Crystal & Space group & Functional & Remark & Volume per atom [Å³/atom] & measured \\
\hline
Cd2MgSe3 & I-4m2 & PET-OMat-S+D3(BJ) (machine-learned potential) & - & 27.7 & - \\
α-Sr2VO4 & I4/mmm & PET-OMat-S (machine-learned potential) & - & 13.9 & volume = 13.22 Å³/atom (diffraction) \\
Ca6SiGeN2 & Fm-3m & DFT (LDA) & - & 20.6 & - \\
Se5S4 & P1 & PBE+D3(BJ) & doubtful & 23.6 & - \\
CoNi2Si6 & P-3m1 & DFT-PBE & - & 13.2 & - \\
B2 nickel monoaluminide & Pm-3m & DFT-PBE & - & 12.1 & volume = 11.96 Å³/atom (diffraction) \\
GeSi2N4 & I-42d & SevenNet-l3i5 (machine-learned potential) & - & 10.3 & - \\
LuAuSn & F-43m & DFT-PBE & - & 24.6 & volume = 23.58 Å³/atom (diffraction) \\
GaAlP2 & I-42d & DFT-PBEsol & - & 20.3 & - \\
thortveitite (Sc2Si2O7) & C2/m & PBE+U & - & 11.8 & volume = 11.47 Å³/atom (diffraction) \\
Ga4PAs2Sb & P-42m & DFT-PBEsol & - & 23.4 & - \\
AgBiSCl2 & Cmcm & DFT-PBEsol & - & 23.3 & volume = 24.02 Å³/atom (diffraction) \\
InGaSb2 & Cm & DFT-PBEsol & - & 24.8 & - \\
Ti2N2ClBr & Pmm2 & PET-MAD-S 1.6+D3(BJ) (machine-learned potential) & - & 17.4 & - \\
zinc-blende SiGe & F-43m & DFT-PBEsol & - & 21.4 & - \\
Ni4GeSi & Pmn2_1 & DFT-PBEsol & - & 11.1 & - \\
In2AlP2As & Cm & DFT-PBEsol & - & 24.4 & - \\
Zn4CdS4Se & Cm & DFT-PBE & - & 22.3 & - \\
CrTaO4 & Pmn21 & MACE-MPA-0 (machine-learned potential) & - & 12.2 & - \\
VC & Immm & DFT-PBEsol & - & 8.7 & VC (Fm-3m): volume = 9.14 Å³/atom (diffraction) \\
Pd2Pt2SiGe3 & I4mm & PET-OMAD-S (machine-learned potential) & - & 15.3 & - \\
Sc2InN3 & I4/mmm & DFT-PBE & - & 12.0 & - \\
rhombohedral BaTiO3 & R3m & RPBE & - & 14.1 & volume = 12.84 Å³/atom (diffraction) \\
CoCrS2Br2 & Pmm2 & rev-vdW-DF2 & - & 20.8 & - \\
Ta9FeCoS6 & P-6 & SevenNet-l3i5 (machine-learned potential) & - & 18.2 & - \\
TaNb3N4 & C2 & rSCAN & - & 11.0 & - \\
NaH4PO5 & P21/m & SevenNet-0+D3(BJ) (machine-learned potential) & - & 9.5 & - \\
monoclinic gallium(III) selenide & - & PBE+D3(BJ) & - & 24.7 & volume = 24.56 Å³/atom (diffraction) \\
Cu6SbAsSe8 & Amm2 & DFT-r2SCAN & - & 22.0 & - \\
L11 NiCu & R-3m & MEAM (force field) & - & 11.3 & - \\
Si3GeSn2 & I-4m2 & MACE-MPA-0 (machine-learned potential) & - & 25.5 & - \\
In2BPSb2 & P3m1 & PET-OMat-S (machine-learned potential) & - & 26.6 & - \\